γ-ZrH, external pressure of 3 GPa | DFT-LDA | volume 12.1 Å³ per atom [experimental value: ZrH (P42/mmc) at ambient pressure: volume 13.01 Å³/atom (diffraction)]
SnSi₂Ge₃ [P3m1], -2% [0001] uniaxial strain | GFN1-xTB (tight binding) | volume 24.4 Å³ per atom